We ran MACE-MPA-0+D3(BJ) (machine-learned potential) on the full-Heusler NbFe2Al(110) surface (space group Fm-3m) (slab thickness = 6.3 Å) and found that its surface formation energy is 2.70 J/m^2. When a sheet of Cu2SO4 (space group Fddd) (3 layers) is calculated with PBEsol+D3(BJ), the ionization energy is 5.17 eV. When HgZnSSe (space group R3m) is calculated with Stillinger-Weber (force field) (remark: without LO-TO splitting), the highest optical phonon frequency at Γ is 409 1/cm. We ran GGA-PBE on BeZn3S4 (space group P-43m) and found that its directionally averaged hole effective mass (harmonic mean) is 0.466 m_0, its G_VRH is 39.21 GPa, its isotropic Young's modulus in the Voigt–Reuss–Hill (VRH) scheme is 100.2 GPa, its maximum zone-centre vibrational frequency of the computational cell is 480.3 1/cm, its E_mix (ref. BeS and ZnS, both F-43m) is 21.89 meV per atom and its Poisson's ratio (Voigt–Reuss–Hill average) is 0.278. Experimentally, undoped SiC (4H, P63mc) has a band gap of 3.26 eV (below 5 K). When N substituting for C (site 4 of 5) in SiC (space group P3m1) (1 in 20) is calculated with GGA-PBE, the calculated largest energy gap near the Fermi level is 1.340 eV and the calculated E_gap (HOMO-LUMO) is 0.000 eV. We ran GGA-PBEsol on the (001) surface of MnCu5 (space group P2/m) (6.3 Å film) and found that its density of states within about 0.2 eV of the Fermi energy is 0.458 states/eV per atom, its spin polarisation near the Fermi level is -22.00 % and its largest on-site spin moment is 3.609 μB. When Cu_Ni in Co2NiAl (space group I4/mmm) (1/8 substitution) is calculated with PET-OMat-S (machine-learned potential), the substitutional energy is 0.46 eV. We ran GGA-PBEsol on the Zr2SiGe(100) surface (space group Pmn21) (slab thickness = 7.6 Å) and found that its E_vac − EF is 3.61 eV. Measurements on TiO2 (Pbcn) find an optical gap of 3.18 eV (nanostructure, roughly, taken as an indirect gap, at an unstated temperature, by EELS and diffuse reflectance, on a nanocrystalline powder). We ran PBE0 on TiO2-II (space group Pbcn) and found that its calculated largest energy gap near the Fermi level is 4.887 eV and its calculated E_gap (HOMO-LUMO) is 4.887 eV. We ran GGA-PBEsol on PtNiGe2 (space group P21/m) and found that its E_f is -0.45 eV/atom. When Nb_Ta in hexagonal TaB2 (12.5% Nb doping) is calculated with r²SCAN, the density of states within about 0.4 eV of the Fermi energy is 0.299 states/eV per atom. When Pd4Se (space group P-421c) is calculated with PET-OMat-S (machine-learned potential), the E_f is -0.15 eV/atom. Measurements on Ge (Fd-3m) find a bulk modulus of 76 GPa (isotropic aggregate from single-crystal elastic data). We ran r²SCAN on diamond-cubic Ge (space group Fd-3m) and found that its bulk modulus K is 71 GPa. We ran DFT-LDA on neutral V_Mg (site 1 of 2) in Mg4ZnO5 (space group R-3m) (40-atom supercell, referenced to the pure elements) (remark: doubtful: it includes the strain energy of another functional's geometry) and found that its formation energy is 8.59 eV. We ran GGA-PBE on N_O (site 3 of 3) in Mg2Zn3O5 (space group Imm2) (10% N doping) and found that its a is 3.278 Å, its b lattice parameter is 16.23 Å, its cell parameter along the c axis is 4.646 Å, its ⟨dNN⟩ (dopant site, 4-fold coordination) is 2.013 Å and its per-atom volume change ΔV/V0 is 0.793 %. When a 2D sheet of Hf2ZrSSe5 (space group Cm) (1 layer thick) is calculated with r²SCAN+D3(BJ), the ionization energy is 5.99 eV. We ran GGA-PBE on a 2D sheet of Ga6Te3Se2S and found that its maximum zone-centre vibrational frequency of the computational cell is 280.8 1/cm. When the MnCoPdNi(110) surface (space group Pmm2) (slab thickness = 4.2 Å) is calculated with GGA-PBEsol, the spin polarisation near the Fermi level is -62.81 % and the largest on-site spin moment is 3.702 μB. When neutral V_O (next to 3 Mg and 1 Sn) in SnMgO2 (space group P21/m) (32-atom supercell, referenced to the pure elements) is calculated with SevenNet-l3i5+D3(BJ) (machine-learned potential), the formation energy is 4.58 eV. When the (11-20) surface of LiBiO3 (space group R-3c) (8.1 Å film) is calculated with GGA-PBEsol, the E_vac − E_CBM is 6.97 eV. When the SbTe(10-10) surface (space group P-3m1) (slab thickness = 8.7 Å) is calculated with GGA-PBEsol, the mean nearest-neighbour distance is 2.856 Å, the film thickness (nucleus to nucleus) is 9.322 Å and the shortest interatomic distance is 2.687 Å. When Ga7AlSb2PAs5 (space group Pm) is calculated with PET-MAD-S 1.6 (machine-learned potential), the E_f is -0.39 eV/atom. When Ga6PAs5 (space group P3m1) is calculated with GFN1-xTB (tight binding), the bulk modulus K is 59 GPa. We ran r²SCAN on neutral P_Al (next to 4 As) in BAl3P2As2 (space group P3m1) (32-atom supercell, referenced to the pure elements) (remark: doubtful) and found that its formation energy is 2.78 eV.